Simulation summary

Q: What does HSE12s give for BeZnCuGaS4 [I-4]?
A: The CBM effective mass is 0.25 m_e.

Q: What does PBEsol give for the (100) face of tetragonal Cs<sub>2</sub>AgAuCl<sub>6</sub> (cesium silver gold chloride) [I4/mmm] (10.8 Å thick film)?
A: The surface energy is 0.15 J m⁻².

Q: What does HSE06 give for the point defect As<sub>Se</sub> (next to 3 Al) in a sheet of InAlSe<sub>3</sub> (indium aluminum selenide) (2.78% As doping)?
A: The theoretical highest occupied to lowest unoccupied eigenvalue gap is 0.000 eV.

Task: estimate the HSEsol result for the (10-10) face of hexagonal BaIrO<sub>3</sub> (barium iridium oxide) [P6<sub>3</sub>mc] (4.9 Å thick film).
Answer: WF 3.19 eV

Task: estimate the HSEsol result for a 2D sheet of orthorhombic WMoS<sub>4</sub> (tungsten molybdenum sulfide) [Cmm2] (thickness of 4 layers).
Answer: valence band maximum below the vacuum level 5.70 eV

Task: estimate the HSE12s result for the (010) face of monoclinic Ti<sub>5</sub>FeN<sub>6</sub> (titanium iron nitride) [C2/m] (8.9 Å thick film) (remark: not the ground state).
Answer: theoretical energy gap 0.00 eV

Task: estimate the optB88-vdW result for the rhombohedral intermetallic Ag<sub>2</sub>Cu<sub>4</sub>Al(11-20) surface [R3m] (6.8 Å thick film) (remark: doubtful: it includes the strain energy of another functional's geometry).
Answer: surface energy 1.34 J m⁻²

Q: What does HISS give for the point defect Hf<sub>Pb</sub> (6-fold site) in red lead (Pb<sub>3</sub>O<sub>4</sub>) (on 1 of 12 sublattice sites)?
A: The theoretical maximum gap around the Fermi energy is 2.837 eV and the theoretical highest occupied to lowest unoccupied eigenvalue gap is 2.837 eV.
In the lab, undoped Pb3O4 (P42/mbc) shows a band gap of 2.1 eV (powder, optical).

Q: What does PBEsol give for rhombohedral Sn<sub>4</sub>Bi<sub>2</sub>P (tin bismuth phosphide) [R-3m]?
A: The lowest q = 0 optical phonon frequency ν<sub>opt</sub> (minus sign if imaginary) is 44.91 1/cm.

Q: What does HSE12s+SOC give for cubic intermetallic Li<sub>2</sub>MgIn [Fm-3m]?
A: The near-Fermi-level density of states (DOS, window half-width ≈ 0.2 eV) is 0.274 states/eV per atom and the average band velocity magnitude at E<sub>F</sub> is 10.87 10⁵ m/s.

Q: What does PET-OMat-S (machine-learned potential) give for the point defect V<sub>W</sub> (q = 0) (site 1 of 3) in rhombohedral intermetallic W<sub>7</sub>Mo [R-3m] (32-atom supercell, W-rich conditions)?
A: The defect formation energy is 3.22 eV.

Task: estimate the rVV10 result for a sheet of Sn2Te3 [R-3m] (3 layers).
Answer: theoretical energy gap 0.00 eV

Task: estimate the LDA result for the point defect V<sub>Ga</sub> (q = 0) (site 2 of 3) in orthorhombic intermetallic Co<sub>6</sub>Ga<sub>5</sub>Al [Cmmm] (supercell of 36 atoms).
Answer: near-Fermi-level density of states (DOS, window half-width ≈ 0.4 eV) 0.532 states/eV per atom

Q: What does MACE-MPA-0 (machine-learned potential) give for CsAgO [I4/mmm]?
A: The V/N is 28.2 Å^3/atom.
When it is measured, the volume is 26.96 Å³/atom (diffraction).

Q: What does r2SCAN give for the point defect Se<sub>i</sub> (q = 0) in monoclinic K<sub>2</sub>PbHfSe<sub>4</sub> (potassium lead hafnium selenide) [P2/m] (32-atom cell, chemical potentials of the pure elements)?
A: The defect formation energy is 0.77 eV.

Task: estimate the r2SCAN+SOC result for the tetragonal intermetallic Zr<sub>4</sub>CoGa(101) surface [P4/mcc] (8.3 Å thick film).
Answer: WF 3.60 eV

Q: What does PBEsol give for Sc6BiSe3 [P21/m]?
A: The near-Fermi-level density of states (DOS, window half-width ≈ 0.4 eV) is 0.713 states/eV per atom, the G<sub>Hill</sub> is 31.32 GPa, the Hill-averaged Young's modulus is 81.72 GPa, the Hill-averaged Poisson ratio is 0.304, the isotropic aggregate V<sub>P</sub> is 4.529 km s⁻¹ and the polycrystalline transverse sound velocity is 2.401 km s⁻¹.

Task: estimate the HSE06 result for monoclinic Zn<sub>2</sub>CdHg<sub>2</sub>Se<sub>2</sub>Te<sub>3</sub> [Cm].
Answer: ΔH<sub>f</sub> -0.51 eV per atom

Q: What does HSE12 give for the trigonal intermetallic Ag<sub>4</sub>CuIn(11-20) surface [P3m1] (5.9 Å thick film)?
A: The WF is 4.18 eV.

Q: What does HSE06 give for the point defect Ti<sub>Si</sub> (q = 0) in monoclinic Ti<sub>3</sub>SiO<sub>8</sub> [P2/m] (48-atom cell, chemical potentials of the pure elements) (remark: doubtful: it includes the strain energy of another functional's geometry)?
A: The defect formation energy is -1.75 eV.

Task: estimate the HSE06 result for the rhombohedral Bi<sub>2</sub>SbTe(10-10) surface [R-3m] (8.0 Å thick film).
Answer: WF 4.37 eV

Task: estimate the r2SCAN result for the (110) surface of Zr4FeGa [P4/mcc] (4.6 Å film).
Answer: near-Fermi-level density of states (DOS, window half-width ≈ 0.2 eV) 1.177 states/eV per atom

Q: What does r2SCAN give for LaYSbO4I [I4/mmm]?
A: The V/N is 18.5 Å^3/atom.

Task: estimate the LDA result for the (010) face of orthorhombic Ba<sub>3</sub>LaO<sub>4</sub> (barium lanthanum oxide) [Pmn2<sub>1</sub>] (7.6 Å thick film).
Answer: WF 2.66 eV

Task: estimate the PET-OMAD-S (machine-learned potential) result for a neutral Pd vacancy (next to 6 Pd and 8 Sc) in MgSc2Pd3 [P4/mmm] (24-atom cell, from the pure elements).
Answer: defect formation energy 2.21 eV

Task: estimate the PET-OMat-S (machine-learned potential) result for the point defect V<sub>Cs</sub> (q = 0) (next to 1 P) in tetragonal Cs<sub>2</sub>Sr<sub>2</sub>PAs [P4mm] (24-atom cell, chemical potentials of the pure elements).
Answer: defect formation energy 1.23 eV

Q: What does PBEsol give for the tetragonal intermetallic Ir<sub>8</sub>Cu(100) surface [I4/mmm] (16.2 Å thick film)?
A: The WF is 5.01 eV.

Q: What does PBEsol give for the cubic intermetallic VRh<sub>3</sub>(111) surface [Pm-3m] (6.5 Å thick film)?
A: The WF is 5.20 eV.

Q: What does PET-OMat-S (machine-learned potential) give for tetragonal intermetallic Ti<sub>2</sub>RuAu [P4/mmm]?
A: The compression modulus is 165 GPa.

Q: What does PBEsol give for rhombohedral Al<sub>2</sub>AsSb [R-3m]?
A: The length of lattice vector a is 3.773 Å, the c is 19.91 Å, the ρ is 5.085 g cm⁻³, the average distance from each atom to its closest neighbor is 2.682 Å and the smallest interatomic separation is 2.621 Å.

Task: estimate the PBEsol result for orthorhombic intermetallic TiNbNi [Ima2].
Answer: ΔH<sub>f</sub> -0.26 eV per atom

Task: estimate the r2SCAN result for the point defect V<sub>P</sub> (q = 0) (site 4 of 5) in a sheet of AsP<sub>5</sub> (supercell of 30 atoms) (remark: doubtful).
Answer: valence band maximum below the vacuum level 5.40 eV